Experimentally, TaS2 (Fmm2) has a volume of 35.06 Å³/atom (diffraction). Within sX-LDA, 1T-tantalum disulfide is found to have a mean atomic volume of 18.4 Å3/atom.

Within HISS, Cd₅MgS₄Te₂ (P3m1) is found to have a mean atomic volume of 27.6 Å3/atom.

Al2BPAs2 (P3m1) (+1% biaxial strain in the (0001) plane) was studied in DFT-r2SCAN, where its mean atomic volume equals 19.4 Å3/atom.

Within PET-OMat-S (machine-learned potential), CsNaOsO₄ (I4̄) (-1% biaxial strain in the (100) plane) is found to have a mean atomic volume of 24.2 Å3/atom.

Within DFT-r2SCAN, Sr₆Mg₃ZnCu₂ (Cmmm) is found to have a mean atomic volume of 31.8 Å3/atom.

CrRh₂Sn (I4/mmm) was studied in DFT-PBEsol, where its mean atomic volume equals 14.7 Å3/atom.

stannite Ag₂CdSnSe₄ (+4.5% biaxial strain in the (110) plane) was studied in DFT-PBEsol, where its mean atomic volume equals 28.4 Å3/atom.

Within SevenNet-l3i5 (machine-learned potential), NaRuF₆ (R3̄) (remark: doubtful: it relaxed to a cell whose proportions differ from the given one's by over 8%) is found to have a mean atomic volume of 17.1 Å3/atom.

Within PET-MAD-S 1.6 (machine-learned potential), Sn₂PbSi₅ (Cm) is found to have a mean atomic volume of 25.8 Å3/atom.

Ta2HfW3 (Cmmm) was studied in DFT-PBEsol, where its mean atomic volume equals 16.9 Å3/atom.

BaPt₂As (I4̄2d) (-2% uniaxial strain along [110]) was studied in DFT-HSE06, where its mean atomic volume equals 27.6 Å3/atom.

Within r2SCAN+rVV10, Sc₂Se (P6₃/mmc) is found to have a mean atomic volume of 22.8 Å3/atom.

In experiments on CdS (F-43m), the volume is 24.81 Å³/atom (diffraction). Within DFT-r2SCAN, rock-salt CdS (Fm-3m) is found to have a mean atomic volume of 20.3 Å3/atom.

GaAl₄P₂As₃ (I4̄m2) (+0.75% uniaxial strain along [110]) was studied in PET-OMat-S (machine-learned potential), where its mean atomic volume equals 22.5 Å3/atom.

Within SevenNet-l3i5 (machine-learned potential), AlGa₃C₂O₂ (Fmm2) is found to have a mean atomic volume of 12.3 Å3/atom.

Within SCAN+rVV10, La₃YO (Pm3̄m) (at 0.5 GPa) is found to have a mean atomic volume of 27.3 Å3/atom.

Within PBEsol+D3(BJ), Sr₄ZnO₅ (I4/mmm) is found to have a mean atomic volume of 15.2 Å3/atom.

AgZn₂InO₄ (I4̄2m) (-3% uniaxial strain along [110]) was studied in DFT-PBEsol, where its mean atomic volume equals 13.5 Å3/atom.

Within mBEEF, Ag2CuAl3 (Cmmm) is found to have a mean atomic volume of 15.1 Å3/atom.

Sn₈SSe₃Te₄ (R3̄m) was studied in rev-vdW-DF2, where its mean atomic volume equals 30.4 Å3/atom.

Within DFT-r2SCAN, IrCrO₄ (Cmmm) is found to have a mean atomic volume of 10.1 Å3/atom.

When GaPO4 (C2221) is measured, the volume is 13.89 Å³/atom (diffraction). Within r2SCAN+rVV10, cristobalite-type gallium phosphate (C222₁) is found to have a mean atomic volume of 13.2 Å3/atom.

Within DFT-HSE06, MgTiCu4In2 (P4/mmm) is found to have a mean atomic volume of 15.5 Å3/atom.

BaNiSe₃ (P6₃/mmc) was studied in DFT-r2SCAN, where its mean atomic volume equals 24.8 Å3/atom.